{"formula": "KCr5Se8", "sg": "P2/m", "xc": "r²SCAN", "mean atomic volume [A^3/atom]": 22.6}
{"formula": "Ag5O(SO4)2", "sg": "Imm2, no. 44", "xc": "r²SCAN", "remark": "the magnetic order is undecided", "magnetic moment [μB per atom]": 0.00}
{"formula": "CuTe2Cl", "sg": "P21/c, no. 14", "xc": "HSE06", "theoretical minimum direct energy gap [eV]": 1.58}
{"formula": "Y2B7C", "sg": "Pmc21, no. 26", "xc": "r²SCAN", "theoretical electronic band gap [eV]": 0.00}
{"formula": "RbK2Au3Sb2", "sg": "R-3m", "xc": "r²SCAN+rVV10", "ΔH_f [eV/atom]": -0.52}
{"formula": "EuSnBi", "sg": "I41/amd, no. 141", "xc": "r²SCAN+rVV10", "mass per unit volume [g/cc]": 9.15, "ΔE vs. competing phases [meV per atom]": 49, "atomization energy per atom [eV/atom]": 3.48, "total density of states (TDOS) at E_F [per eV per atom]": 0.58}
{"formula": "KNb(BO3)2", "sg": "R-3, no. 148", "xc": "r²SCAN+rVV10", "mass per unit volume [g/cc]": 3.39, "atomization energy per atom [eV/atom]": 6.45}
{"formula": "CaZrF6", "sg": "P42/m", "xc": "r²SCAN+rVV10", "remark": "the crystal is unstable", "ΔE_hydrolysis (to HF) [eV per H₂O]": 0.78}
{"formula": "monoclinic LiMnO2", "sg": "C2/m, no. 12", "xc": "r²SCAN", "mean atomic volume [A^3/atom]": 9.2, "lab value": "LiMnO2 (Pmmn): volume 9.23 Å³/atom (diffraction)"}
{"formula": "K2Pt3S4", "sg": "Fmmm, no. 69", "xc": "HSE06", "theoretical minimum direct energy gap [eV]": 2.50, "mass per unit volume [g/cc]": 5.97, "ΔE vs. competing phases [meV per atom]": 11}
{"formula": "Tl2Ba2Se3", "sg": "R-3m, no. 166", "xc": "r²SCAN+rVV10", "elastic shear modulus [GPa]": 17, "elastic modulus (E) [GPa]": 44}
{"formula": "TlNdS2", "sg": "R-3m, no. 166", "xc": "r²SCAN", "compression modulus [GPa]": 46}